Computed values

PBEsol run on BaClI [F-43m, no. 216] finished: volume per atom = 39.5 Å3/atom
PBE run on orthorhombic tridymite (silica) [C222₁, no. 20], -1% biaxial strain in the (001) plane finished: volume per atom = 15.4 Å3/atom; vs experimental value: unstrained SiO2 (C2221): volume 15.08 Å³/atom (diffraction)
rVV10 run on MnV [P-6m2, no. 187] finished: volume per atom = 12.6 Å3/atom; vs experimental value: MnV (Pm-3m): volume 12.19 Å³/atom (diffraction)
PET-OMAD-S+D3(BJ) (machine-learned potential) run on zinc sulfide (ZnS) [P3m1, no. 156], -1% biaxial strain in the (0001) plane finished: volume per atom = 18.4 Å3/atom; vs experimental value: unstrained ZnS (10-layer polytype, P63mc): volume 19.76 Å³/atom (diffraction)